DFT results

Q: What does DFT (PBEsol) give for V4GaGe [P4/mmm] (+2% biaxial strain in the (001) plane, other dimensions held)?
A: The theoretical electronic band gap is 0.00 eV.

Q: What does r2SCAN+SOC give for MgIr2ZnGa2 [P-3m1]?
A: The theoretical electronic band gap is 0.00 eV.

Task: estimate the hybrid DFT (HSE06) result for MnCoNi2Te8 [C2/m] (remark: not the ground state).
Answer: theoretical electronic band gap 0.00 eV

Q: What does DFT (r2SCAN) give for Be$_{3}$ZnS$_{3}$Te [R3m, #160]?
A: The theoretical electronic band gap is 2.02 eV.

Task: estimate the hybrid DFT (HSE06) result for Ba$_{5}$Sb$_{2}$OS [P4/mmm, #123].
Answer: theoretical electronic band gap 1.16 eV

Task: estimate the PBEsol+DMFT result for SrFe2Sb2 [P-3m1].
Answer: theoretical electronic band gap 0.00 eV

Q: What does SCAN give for Li$_{3}$Tl [Fm-3m, #225] (at 1.5 GPa)?
A: The theoretical electronic band gap is 0.00 eV.

Experiment gives unstrained CdS (wurtzite, P63mc) a band gap of 2.42 eV (at Γ).
Task: estimate the HLE16 result for greenockite (CdS) (shear strain of +2.25% between the [0001] and [1-100] directions).
Answer: theoretical electronic band gap 2.60 eV

Q: What does hybrid DFT (HSE06) give for InGaS2 [Ima2]?
A: The theoretical electronic band gap is 1.34 eV.

Q: What does HSE12s give for AgLaPtAu [R3m]?
A: The theoretical electronic band gap is 0.00 eV.

In experiments on Ga2AlN3 (alloy, P63mc), the band gap is 4.09 eV (film, photoluminescence peak).
Task: estimate the PBEsol+D3(BJ) result for Ga$_{2}$AlN$_{3}$ [I-4m2, #119] ((110) in-plane biaxial strain of -0.75%).
Answer: theoretical electronic band gap 2.57 eV

Q: What does HSE12s give for K$_{2}$PbSnP$_{2}$ [P3m1, #156]?
A: The theoretical electronic band gap is 1.04 eV.